Calculations on orthorhombic Mn2CoPt2Ni3 [Amm2, orthorhombic] with DFT-r2SCAN yield a volume of 13 Å³ per atom.
Calculations on trigonal Pb3Zn3S2Se4 [P3m1, trigonal] with DFT-HSE06 yield a formation energy of -0.6 eV per atom.
Calculations on tetragonal TiCo2Sn [P4/mmm, tetragonal] (ε_biax = -0.5% in the (001) plane) with MACE-MPA-0 (machine-learned potential) yield an energy relative to the unstrained cell of 0.568 meV/atom and a mean in-plane stress, positive in tension of -1.273 GPa.
Calculations on tetragonal MgNbPt2 [P4/mmm, tetragonal] with SCAN+rVV10 yield a volume of 15 Å³ per atom.
With DFT-HSE06, we obtain for orthorhombic Sc2Te3 [Fddd, orthorhombic] (at 1 GPa) a longest distance from Sc to its first shell of neighbours of 2.930 Å and a change in volume of -2.457 %.
Calculations on C22H14N2 [P21/c] (at 4.5 GPa) with rVV10 yield a volume of 8 Å³ per atom. As measured, C22H14N2 (P21/c) at ambient pressure has a volume of 9.59 Å³/atom (293 K, diffraction).
With DFT-PBEsol, we obtain for orthorhombic KCO2H [Cmcm, orthorhombic] a bulk modulus of 22 GPa.
Calculations on Au2AlGaSe4 [I-4] with DFT-HSE06 yield a calculated band gap of 0.8 eV.
Calculations on urea (CH4N2O) [P-421m] (at 1 GPa) with MGGAC yield a calculated smallest direct gap of 6.219 eV. Measurements on CH4N2O (P-421m) at ambient pressure find an optical gap of 6.18 eV (optical data).
Calculations on orthorhombic SrHgF4 [Cmcm, orthorhombic] with DFT-r2SCAN yield a formation energy of -2.8 eV per atom.
With DFT-PBEsol, we obtain for orthorhombic Zr3GeP [Cmcm, orthorhombic] a lowest optical phonon at the zone centre (negative if imaginary) of 85.09 cm⁻¹.
With DFT-HSE06, we obtain for cubic TiRu2Ga [Fm-3m, cubic] (using the TiCo2Ga cell parameters) a density of states within about 0.2 eV of the Fermi level of 0.584 states/eV per atom and a mean Fermi velocity of 4.740 10⁵ m/s.
Calculations on Zr5B4 [R-3m] with MACE-MPA-0 (machine-learned potential) yield a lowest optical phonon at the zone centre (negative if imaginary) of 61.91 cm⁻¹.
Calculations on rhombohedral In7P4As3 [R3m, rhombohedral] (ordered, space group R3m, 14% unlike pairs) with r2SCAN+rVV10 (remark: doubtful: it includes the strain energy of another functional's geometry) yield a formation energy of -0.3 eV per atom.
With DFT-r2SCAN, we obtain for monoclinic Zn3Si2GeP6 [C2, monoclinic] a volume of 19 Å³ per atom.
Calculations on orthorhombic Pb5Ge2Sn3 [Imm2, orthorhombic] (ε_biax = -1% in the (010) plane) with DFT-r2SCAN yield a density of states within about 0.2 eV of the Fermi level of 0.182 states/eV per atom, an energy relative to the unstrained cell of 1.634 meV/atom and a mean in-plane stress, positive in tension of -0.626 GPa.
With WC, we obtain for tetragonal WIr2Co [I4/mmm, tetragonal] (parallel spins) a density of states within about 0.4 eV of the Fermi level of 0.848 states/eV per atom, a spin polarisation near the Fermi level of -13.93 % and a largest spin moment on one atom of 1.169 μB.
Calculations on monoclinic ZnTiGeO5 [C2/c, monoclinic] with DFT-HSE06 yield a volume of 12 Å³ per atom.
Calculations on monoclinic Si2H2Cl4 [P21/c, monoclinic] with DD-r2SCANH yield a calculated band gap of 7.7 eV.
Calculations on rhombohedral LaSn2BiO6 [R-3, rhombohedral] ([11-20] axis strained uniaxially by +0.5%) with PET-OMAD-S (machine-learned potential) yield an energy relative to the unstrained cell of -0.029 meV/atom and a uniaxial stress, positive in tension of 0.116 GPa.
With GFN1-xTB (tight binding), we obtain for cubic CuAg7 [Fm-3m, cubic] (remark: without LO-TO splitting) a highest zone-center phonon frequency of 177 cm⁻¹.
With r2SCAN+D3(BJ), we obtain for cubic TeF6 [Im-3m, cubic] (at 6 GPa) an elastic constant C11 of 164.3 GPa, an elastic constant C12 of 10.94 GPa and an elastic constant C44 of -10.82 GPa.
With DFT-PBEsol, we obtain for tetragonal CuAl2PSe2 [I-4m2, tetragonal] an elastic constant C13 of 62.91 GPa, an elastic constant C33 of 105.1 GPa, an elastic constant C44 of 42.70 GPa, a Poisson's ratio (Hill average) of 0.315, a longitudinal speed of sound in a polycrystal of 5.497 km/s and a transverse speed of sound in a polycrystal of 2.860 km/s.
With SevenNet-0 (machine-learned potential), we obtain for Ga5Al2As3Sb4 [R3m] (remark: without LO-TO splitting) a highest zone-center phonon frequency of 315 cm⁻¹.